Calculations on PtPb$_{4}$ (space group P4/nbm) with r2SCAN yield a heat of formation of -0.17 eV atom⁻¹.
With r2SCAN, we obtain for Ni$_{13}$Sn$_{3}$Te$_{2}$ (space group I4/mmm) a volume of 13.2 Å^3/atom.
With r2SCAN, we obtain for Sc$_{2}$Rh$_{3}$Ir (space group P6$_{3}$/mmc) a density of 10.09 g/cm^3, a formation energy with respect to competing phases of 36 meV per atom, a cohesive energy of 6.02 eV atom⁻¹ and an electronic density of states at the Fermi level N(E$_{F}$) of 0.31 per eV per atom.
With r2SCAN, we obtain for Chevrel-type CdMo$_{6}$S$_{8}$ a density of 5.66 g/cm^3, a formation energy with respect to competing phases of -2 meV per atom, a cohesive energy of 4.68 eV atom⁻¹ and an electronic density of states at the Fermi level N(E$_{F}$) of 0.62 per eV per atom.
Calculations on TiTe$_{2}$ (space group P6$_{3}$mc) with r2SCAN+D4 yield a sliding energy barrier of 1.21 meV/Å² and a sliding barrier ΔE$_{slide}$ (larger value if there are two inequivalent gaps) of 1.21 meV/Å².
With r2SCAN, we obtain for a H interstitial (H$_{i}$) in SrNi$_{3}$ (space group R$\bar{3}$m) an E$_{bind}$ (single H interstitial) of 0.56 eV, a ΔV on adding one H atom of 3.4 Å3 and a difference in total cell magnetic moment (with minus without one interstitial H atom) of -0.32 μ_B.
Calculations on RbLi3SiO4 (space group No. 148) with a learned potential, on a structure that the potential relaxed and DFT didn't yield an equilibrium volume V$_{0}$ from ML force field relaxation only (no DFT relaxation) of 12.34 Å^3/atom, an E$_{f}$ (MLIP energy and geometry, not DFT-relaxed) of -2.496 eV atom⁻¹ and a MLP-predicted formation energy with respect to competing phases for a structure relaxed by the MLP only, without DFT of 101 meV per atom.
With r2SCAN ΔSCF with a full core hole, we obtain for Br–Si–O–Si(NH)(O)–Br dimers at +2% strain an O 1s binding energy shift of -0.59 eV and a right-atom Si 2p core level shift of 2.94 eV.
Calculations on a surface of H$_{3}$C–Si–NH–Si–H dimers at an applied strain of +0.5% with Quantum ESPRESSO (PBE, equivalent core) yield a right-atom Si 2p core level shift of 0.89 eV.
Calculations on Eu$_{2}$ThO$_{4}$Se (space group P4/mmm) with r2SCAN yield a volume of 17.5 Å^3/atom.
With HSE06, we obtain for BaPd(BO3)2 (space group R-3) a calculated energy band gap of 3.36 eV.
With r2SCAN+rVV10, we obtain for β-VO(PO$_{4}$) a volume of 11.6 Å^3/atom. In the lab, VO(PO4) (Pnma) shows a volume of 11.87 Å³/atom (diffraction).